{"compound": "HfSe₂", "space_group": "#14", "system": "(001) face, 6.6 Å thick film", "measured": "bulk HfSe2 (1T, P-3m1): smallest direct gap 2.02 eV (reflectivity)", "method": "HSE06@PBE", "theoretical smallest direct gap [eV]": 2.279}
{"compound": "InGaMgO₄", "space_group": "#160", "method": "DFT (r2SCAN)", "theoretical band gap [eV]": 2.7}
{"compound": "FeCo4Ni", "space_group": "P3m1", "system": "Ga substituting for Co (site 4 of 4), under +1% of biaxial strain in the (0001) plane, 6.25% Ga", "method": "DFT-PBEsol", "density of states within about 0.4 eV of the Fermi level [states/eV per atom]": 1.106, "spin polarisation near the Fermi level [%]": -43.75, "net spin moment of the cell [μB]": 34.8, "largest spin moment on one atom [μB]": 2.356}
{"compound": "Li3Al2", "space_group": "R-3m", "system": "(0001) surface, 14.1 Å film", "method": "DFT (LDA)", "density of states within about 0.2 eV of the Fermi level [states/eV per atom]": 0.472}